Simulation summary

When Pr2O2Se (P-3m1) (on the lattice of Pr2O2S) is calculated with r²SCAN (remark: doubtful: the cell isn't fully relaxed), the near-Fermi-level density of states (DOS, window half-width ≈ 0.2 eV) is 0.801 states/eV per atom, the spin polarization around the Fermi energy is 100 % and the maximum spin magnetic moment on a single atom is 1.844 Bohr magnetons.
When FeNi5 (Cmmm) (+3% uniaxial strain along [001]) is calculated with GGA-PBEsol, the near-Fermi-level density of states (DOS, window half-width ≈ 0.2 eV) is 0.969 states/eV per atom, the spin polarization around the Fermi energy is -66.53 %, the maximum spin magnetic moment on a single atom is 2.777 Bohr magnetons, the strain energy is 5.375 meV/atom and the σ (uniaxial, tension positive) is 5.655 GPa.
We ran GGA-PBEsol on the barium ruthenium oxide BaRuO<sub>3</sub> (P6<sub>3</sub>mc) ((10-10) in-plane biaxial strain of +3%, no out-of-plane cell relaxation) and found that its near-Fermi-level density of states (DOS, window half-width ≈ 0.2 eV) is 0.636 states/eV per atom, its strain energy is 14.46 meV/atom and its average in-plane stress (σ<sub>xx</sub> + σ<sub>yy</sub>)/2 (tensile > 0) is 5.543 GPa.
When the cesium iridium fluoride CsIrF<sub>6</sub> (R-3m) (uniaxially strained by -0.75% along [0001]) is calculated with r²SCAN (remark: doubtful: the average over energy may be far from the value at the Fermi level itself, and can even change the other way), the near-Fermi-level density of states (DOS, window half-width ≈ 0.2 eV) is 0.981 states/eV per atom.
We ran optB86b-vdW on intermetallic Au<sub>2</sub>InGa<sub>2</sub> (P6<sub>3</sub>/mmc) (uniaxially strained by +3% along [0001], zero transverse strain) and found that its near-Fermi-level density of states (DOS, window half-width ≈ 0.2 eV) is 0.359 states/eV per atom, its strain energy is 7.862 meV/atom and its σ (uniaxial, tension positive) is 4.068 GPa.
When MnGa4 (Im-3m) is measured, the ordered moment is 0.8 μB (for Mn, at 1.5 K, by neutron powder diffraction, on a polycrystal). When intermetallic MnGa<sub>4</sub> (Im-3m) (biaxial ε<sub>∥</sub> = +1%, (110) plane) is calculated with MVS (remark: not the ground state), the near-Fermi-level density of states (DOS, window half-width ≈ 0.2 eV) is 0.374 states/eV per atom, the spin polarization around the Fermi energy is 73.30 % and the maximum spin magnetic moment on a single atom is 1.137 Bohr magnetons.
We ran MGGAC on cubic MnAgF3 (#221) and found that its near-Fermi-level density of states (DOS, window half-width ≈ 0.2 eV) is 0.176 states/eV per atom, its spin polarization around the Fermi energy is 76.96 % and its maximum spin magnetic moment on a single atom is 4.552 Bohr magnetons.
When intermetallic CoNiCuAl<sub>2</sub> (P3m1) (P = 6 GPa) is calculated with HLE17, the near-Fermi-level density of states (DOS, window half-width ≈ 0.2 eV) is 0.509 states/eV per atom.